Experimentally, ZrSi2 (phase not stated) has a band gap of 0 eV (metallic, no gap). According to HSE12s, ZrSi2 (zirconium disilicide) [P6422] has a calculated bandgap energy of 0.00 eV.

At the HSE06 level, MoCs3O3H3 [R3] shows a calculated bandgap energy of 4.11 eV.

According to GW (G0W0@HSE06), ZrPtS4 [P2/m] (+0.5% uniaxial strain along [001]) has a calculated bandgap energy of 1.83 eV.

According to r²SCAN, Al7GaP2As6 [Pm] has a calculated bandgap energy of 1.76 eV.

According to r²SCAN, SrZrO3 (strontium zirconium trioxide) [Pnma] (+3% biaxial (100) strain at constant perpendicular cell length) has a calculated bandgap energy of 4.00 eV.

According to optB88-vdW, NbP2 (niobium diphosphide) [C2/m] (biaxially strained by +2% in the (001) plane) has a calculated bandgap energy of 0.00 eV.

At the HSE06 level, BaTaP2 [R-3m] shows a calculated bandgap energy of 0.00 eV.

According to HSE06+D3(BJ), Sr2TeCl2 [P-3m1] has a calculated bandgap energy of 3.85 eV.

According to HSE06, Ni3Pd3Co4 [P3m1] (ε_[11-20] = +2%, uniaxial) has a calculated bandgap energy of 0.00 eV.

As measured, unstrained Nb2O5 (U3O8 type) has a band gap of 3.3 eV. According to HSE06, N-diniobium pentoxide (biaxially strained by +2% in the (001) plane) has a calculated bandgap energy of 2.98 eV.

At the HSE06 level, Ag2HgSiS4 [Pmn21] (-4.5% biaxial strain in the (001) plane, other dimensions held) shows a calculated bandgap energy of 1.87 eV.

In experiments on unstrained InNi2La2 (tetragonal Mo2FeB2 type, P4/mbm), the band gap is 0 eV (metallic, no gap). At the LDA level, InNi2La2 [P4/mbm] (biaxially strained by +1.2% in the (100) plane) shows a calculated bandgap energy of 0.00 eV.

At the PBEsol level, Rb2CaHgF6 [Fm-3m] shows a calculated bandgap energy of 3.19 eV.

According to r2SCAN+D3(BJ), InCd2SbO6 [R3] (ε_[0001] = +1.5%, uniaxial) has a calculated bandgap energy of 1.34 eV.

According to HSE06+D3, PtSn2S3Se3 [P3m1] (uniaxial ε_[1-100] = +1%, ε⊥ = 0) has a calculated bandgap energy of 0.94 eV.

According to HSE06, Hg3Pb3S4Te2 [P3m1] has a calculated bandgap energy of 0.16 eV.

At the HSE12 level, In2Sr3O4Te2 [R-3m] shows a calculated bandgap energy of 0.00 eV.

According to HSEsol, MnCrAs2 [Pmn21] (+1% biaxial (100) strain at constant perpendicular cell length) (remark: doubtful: it relaxed to a cell whose proportions differ from the given one's by over 8%) has a calculated bandgap energy of 0.00 eV.

At the r²SCAN level, Co2CrGe [P4/mmm] (+1.6% biaxial (110) strain at constant perpendicular cell length) shows a calculated bandgap energy of 0.00 eV.

At the mTASK level, Li5NBr2 [Immm] (biaxially strained by -1.5% in the (001) plane) shows a calculated bandgap energy of 4.58 eV.

At the vdW-DF2 level, Sn4S6TeSe [Pm] shows a calculated bandgap energy of 0.00 eV.

According to LAK, Pd2CaSiP [I4mm] has a calculated bandgap energy of 0.00 eV.

According to MGGAC, GaAlAgLiS4 [I-4] has a calculated bandgap energy of 3.38 eV.

According to CAM-B3LYP, In3LiP2Te2 [P-4m2] has a calculated bandgap energy of 4.16 eV.

According to TPSSh, C8H20AuF6N4P [C2/m] (pressurized to 4 GPa) has a calculated bandgap energy of 4.30 eV.

According to r²SCAN, CrBaF6 [Fm-3m] (spin-parallel state) has a calculated bandgap energy of 0.00 eV.

According to PBEsol, Fe4TiSi3 [P4/mmm] (-2% biaxial strain in the (001) plane) has a calculated bandgap energy of 0.00 eV.

According to LDA, NbRh2Al [Fm-3m] has a calculated bandgap energy of 0.00 eV.

At the PBEsol level, ordered Ba0.5Ca0.5Pb2 [Pnma] (biaxially strained by +1.5% in the (010) plane) shows a calculated bandgap energy of 0.00 eV.

At the HSE06+D3(BJ) level, ZrW3S6Te2 [Imm2] (ε_[001] = -1%, uniaxial) shows a calculated bandgap energy of 0.00 eV.

According to vdW-DF3-opt2, ZnHgPbTe3 [I4mm] (pressurized to 1 GPa) has a calculated bandgap energy of 0.00 eV.

According to HSE06, NaClF [I4/mmm] (+1.6% biaxial (110) strain at constant perpendicular cell length) has a calculated bandgap energy of 3.64 eV.